First-principles data

r2SCAN+rVV10 run on lithium nitride (Li3N) (Pm-3m) finished: average volume per atom = 14.3 Å³ per atom [measured: Li3N (P6/mmm): volume 11.36 Å³/atom (diffraction)]
DFT (PBE) run on tetragonal yttrium dicarbide finished: average volume per atom = 14.0 Å³ per atom [measured: volume 13.95 Å³/atom (diffraction)]
r2SCAN+rVV10 run on SrAl2S4 (C222) finished: average volume per atom = 23.4 Å³ per atom
r2SCAN+rVV10 run on I6 K3 Lu1 (C2) finished: average volume per atom = 45.5 Å³ per atom
DFT (r2SCAN) run on YAl3C3 (P63/mmc) finished: average volume per atom = 12.5 Å³ per atom
DFT (r2SCAN) run on B1 Cu1 S1 Se1 (Cc) finished: average volume per atom = 15.4 Å³ per atom
DFT (r2SCAN) run on PrCoSn3 (I4mm) finished: average volume per atom = 23.5 Å³ per atom
r2SCAN+rVV10 run on lithium aluminum disulfide (LiAlS2) (P3m1) finished: average volume per atom = 19.5 Å³ per atom
DFT (r2SCAN) run on Nd2MgN2Se (P63/mmc) finished: average volume per atom = 18.3 Å³ per atom
r2SCAN+rVV10 run on Ca3 N1 Na1 (P63/mmc) finished: average volume per atom = 29.8 Å³ per atom
r2SCAN+rVV10 run on Br1 Cl1 Mn1 (P21/c) finished: average volume per atom = 24.6 Å³ per atom
DFT (r2SCAN) run on Al4 Co1 Tc1 (P4/mmm) finished: average volume per atom = 13.6 Å³ per atom